First-principles data

Within r2SCAN+rVV10, I6PtTe2 in No. 2 is found to have a heat of formation of -0.17 eV atom⁻¹. B6SrTcV in No. 44 was studied in DFT-r2SCAN, where its compression modulus equals 214 GPa. Within DFT-HSE06, LiPSr in No. 62 is found to have a calculated minimum direct band gap of 1.89 eV. Within DFT-PBE, AuNaO in No. 139 is found to have a theoretical density of 7.37 g/cm3 and an atomization energy per atom of 3.26 eV atom⁻¹. Within r2SCAN+U, CdCrNiO4 in No. 74 is found to have a magnetization M of 0.57 Bohr magnetons per atom. B2BeRe6 in No. 60 was studied in DFT-r2SCAN, where its volume equals 11.7 Å3/atom. Within DFT-r2SCAN, Al3Co3FeNi in No. 166 is found to have a volume of 11.5 Å3/atom. LiYBr2Cl2 in I-4 was studied in r2SCANh, where its magnetization M equals 0.00 Bohr magnetons per atom. Within DFT-r2SCAN, Mn2PrSi2 in No. 139 is found to have a volume of 18.1 Å3/atom. When Mn2PrSi2 (I4/mmm) is measured, the volume is 17.05 Å³/atom (diffraction). AsSbZr2 in No. 160 was studied in DFT-r2SCAN, where its magnetization M equals 0.00 Bohr magnetons per atom. Within r2SCAN+U, LiMnF4 in I41md is found to have a theoretical density of 3.43 g/cm3. α-NaMnO2 in C2/m (double counting: following, kelvin: 600) was studied in PBEsol+DMFT at 600 K, paramagnetic, where its DMFT band gap in the paramagnetic phase equals 2.4 eV, its largest long-lived local moment along one axis in paramagnetic DMFT equals 3.9 Bohr magnetons and its largest single-axis instantaneous local moment from dynamical mean-field theory equals 3.98 Bohr magnetons. CuFePt in No. 44 was studied in DFT-r2SCAN, where its max. atomic moment equals 3.26 Bohr magnetons, its saturation magnetization equals 1.04 T, its magnitude of the spin polarisation of the Fermi-level density of states equals 44 % and its energy change from FM to the most stable non-FM ordering equals 93 meV per magnetic atom. Within DFT-r2SCAN, F6Mn2Tl in No. 225 is found to have a theoretical density of 5.37 g/cm3, a decomposition energy (negative if stable) of 20 meV/atom, an atomization energy per atom of 4.22 eV atom⁻¹ and a density of states at the Fermi level of 0.16 per eV per atom. Within r2SCAN+rVV10, I6Rb2Tc in No. 87 is found to have a modulus of rigidity of 5 GPa and a Young's modulus E of 13 GPa. Within r2SCAN+rVV10, AlO6OsSr2 in No. 5 is found to have a magnetization M of 0.00 Bohr magnetons per atom. Within DFT-r2SCAN, CoFe2Rh in No. 225 is found to have a decomposition energy (negative if stable) of 33 meV/atom and a density of states at the Fermi level of 0.63 per eV per atom. In2IrK in No. 63 was studied in DFT-r2SCAN, where its heat of formation equals -0.14 eV atom⁻¹. Within HSEsol, Ba2Br5Rb in No. 14 is found to have a heat of formation of -2.33 eV atom⁻¹. La2NaO6Ta in No. 87 was studied in DFT-r2SCAN, where its theoretical density equals 7.13 g/cm3, its decomposition energy (negative if stable) equals 82 meV/atom and its atomization energy per atom equals 6.66 eV atom⁻¹. CHf2N4 in No. 164 was studied in DFT-PBE, where its volume equals 12.5 Å3/atom. Within r2SCANh, BaSr4S5 in R-3m is found to have a volume of 28.6 Å3/atom. AgAuK2O4 in No. 71 was studied in DFT-r2SCAN, where its static dielectric constant κ equals 6.3. Within r2SCAN+rVV10, GeHg2Se4 in No. 82 is found to have a theoretical density of 7.09 g/cm3, a decomposition energy (negative if stable) of -13 meV/atom and an atomization energy per atom of 2.62 eV atom⁻¹. In the lab, it shows a density of 7.2 g/cm³ (tetragonal, low-temperature modification, calculated from X-ray cell). La2MgSn2 in No. 127 was studied in DFT-r2SCAN, where its heat of formation equals -0.80 eV atom⁻¹. Within DFT-r2SCAN, Sb6O13 in Cm is found to have a volume of 14.8 Å3/atom. Within DFT-PBE, GaPO4 in C2221 is found to have a theoretical density of 3.03 g/cm3, a decomposition energy (negative if stable) of 6 meV/atom and an atomization energy per atom of 5.20 eV atom⁻¹. When it is measured, the density is 3.26 g/cm³ (orthorhombic (pseudotetragonal), metastable modification, X-ray density). Within DFT-r2SCAN, Sn2Th in No. 63 is found to have a heat of formation of -0.58 eV atom⁻¹. Within DFT-r2SCAN, N3NbP in No. 15 is found to have a magnetization M of 0.00 Bohr magnetons per atom. ClKO4Si2 in No. 166 was studied in r2SCAN+rVV10, where its magnetization M equals 0.00 Bohr magnetons per atom. Within DFT-PBE, Be9LaTi2 in No. 166 is found to have a max. atomic moment of 0.64 Bohr magnetons, a saturation magnetization of 0.17 T, a magnitude of the spin polarisation of the Fermi-level density of states of 14 % and an energy change from FM to the most stable non-FM ordering of 6 meV per magnetic atom. Within r2SCAN+rVV10, F6MgSi in No. 148 is found to have a theoretical density of 2.88 g/cm3 and an atomization energy per atom of 5.04 eV atom⁻¹.